Computed values

zirconium silicate (space group I41/amd), temperature: 300, grain: 20 / PBEsol / lattice thermal conductivity along the most conductive direction at 300 K from the Boltzmann transport equation with PBEsol 23.17 W m-1 K-1 / average lattice thermal conductivity of the isotopically pure crystal at 300 K (BTE, PBEsol) 20.91 W m-1 K-1 / PBEsol-BTE ratio of four-phonon to total scattering for heat-transporting modes at T = 300 K 4.0 % / MFP above which phonons contribute half of κ_L at 300 K from the Boltzmann transport equation with PBEsol 51.5 nm / PBEsol lattice thermal conductivity κ_a at T = 300 K from the Peierls–Boltzmann equation 19.23 W m-1 K-1 / b-axis lattice thermal conductivity κ_lat at 300 K (PBEsol, phonon BTE) 19.23 W m-1 K-1 [lab value: thermal conductivity 0.0401 W/(cm K) (zircon, single crystal, in the basal plane, 318.7 K, natural crystal with some impurity)]
Fe6AlB2 (space group Immm), (121) surface / r²SCAN / E_surf 2.36 J m⁻²
celestine (SrSO4) (space group Pnma) / r2SCAN+rVV10 / atomic volume 12.6 Å³ per atom [lab value: volume 12.78 Å³/atom (diffraction)]
Bi2In5Te (space group Cm) / Meep, on r2SCAN+rVV10 / polarization extinction ratio (PER) of the wire grid at 193 nm 7.1 dB / transmission of the wire grid at 193 nm 26 %